GGA-PBE run on NbWAl10 in P312, #149 finished: formation energy per atom = -0.2 eV atom⁻¹
GGA-PBE run on LiIn in Pm-3m, #221, constrained to the RhIn lattice finished: elastic tensor component C44 = 53.71 GPa, polycrystalline Poisson's ratio ν (Hill average) = 0.278, longitudinal sound speed in the polycrystalline material = 4.173 km/s, polycrystalline shear wave velocity = 2.314 km/s, ΘD (elastic) = 298.5 K
GGA-PBEsol run on NiAs-type magnesium selenide finished: ε(0) = 15
MACE-MPA-0+D3(BJ) (machine-learned potential) run on Al4PSb3 in Pmm2, +2% biaxial strain in the (001) plane (remark: without LO-TO splitting) finished: maximum zone-center phonon frequency (no LO-TO splitting) = 376 cm^-1
GGA-PBEsol run on fluorite-type Al2Cu finished: density of electronic states g(E) within roughly 0.2 eV on either side of the Fermi level = 0.281 states/eV per atom, ⟨vF⟩ = 11.47 10⁵ m/s
PET-MAD-S 1.6 (machine-learned potential) run on TaMo5N6 in C2/m, #12, -1.2% [010] uniaxial strain finished: elastic strain energy = 1.556 meV atom⁻¹, axial stress under uniaxial loading (tensile positive) = -3.997 GPa
MACE-MPA-0 (machine-learned potential) run on Ca3Ag3PAs2 in P-6, #174, ε_biax = +2.4% in the (0001) plane finished: elastic strain energy = 8.718 meV atom⁻¹, avg. in-plane stress (+ = tension) = 2.603 GPa
PBE+U run on Hg4InFeO7 in P6_3/mmc, #194 finished: lattice constant a = 3.522 Å, lattice parameter c = 38.34 Å
rev-vdW-DF2 run on B2 W0.5Mo0.5 finished: computed bandgap = 0.0 eV
PBE+D3 run on LiAlPI in P6_3mc, #186, ε_biax = -2% in the (0001) plane (remark: doubtful) finished: density of electronic states g(E) within roughly 0.2 eV on either side of the Fermi level = 0.153 states/eV per atom
GGA-PBEsol run on Co3Pt2Cu3Al8 in Pmm2, #25 finished: distance from platinum to the furthest atom in its first coordination sphere = 3.183 Å
GGA-PBE run on MnNiAg2 in P4/mmm, #123, constrained to the MnNiZn2 lattice finished: computed bandgap = 0.0 eV
GGA-PBE run on Mg2Zn2S2SeTe in P1, -1% biaxial strain in the (001) plane finished: hole effective mass (harmonic mean over directions) = 0.449 mₑ, elastic strain energy = 1.332 meV atom⁻¹, avg. in-plane stress (+ = tension) = -0.804 GPa
GGA-PBE run on CaH4ZnO4, two-dimensional crystal, under an in-plane biaxial strain of -0.5% finished: EA = 1.5 eV
RPBE run on Ba3IrMn2O9 in R3m, #160 finished: net spin moment = 0.1 μB/atom
GGA-PBE run on Ce2Al2GeSi in Imm2, #44, -1% [001] uniaxial strain finished: atomic volume = 22 Å3/atom
GGA-PBEsol run on ordered K0.5Li0.5Te in P6_3/mmc, #194, pressure: 3 GPa finished: volumetric strain = -12.07 %
GGA-PBEsol run on hexagonal InGaO3 in P63/mmc, +2% biaxial strain in the (0001) plane finished: atomic volume = 12 Å3/atom; vs observed: unstrained InGaO3 (P63/mmc): volume = 11.42 Å³/atom (diffraction)
PET-OMat-S (machine-learned potential) run on InGa4As5 in R3m finished: bulk modulus B0 = 56 GPa
WC run on MgMnGe in P4/nmm, #129 finished: net spin moment = 0.7 μB/atom
DFT-LDA run on Co2FeAl in Cmmm, #65 (remark: doubtful: it includes the strain energy of another functional's geometry) finished: configurational energy relative to the ordered Cmmm structure containing 50% unlike pairs = -5.119 meV atom⁻¹
rigid-ion Morse (force field) run on SnGeSi2O8 in C2/m, #12 (remark: without LO-TO splitting) finished: maximum zone-center phonon frequency (no LO-TO splitting) = 968 cm^-1
MACE-MPA-0 (machine-learned potential) run on sodium lithium sulfate in P6_3, #173 finished: formation energy per atom = -2.0 eV atom⁻¹
SevenNet-0 (machine-learned potential) run on GeSe, sheet finished: mean 2D Young's modulus = 53.21 N/m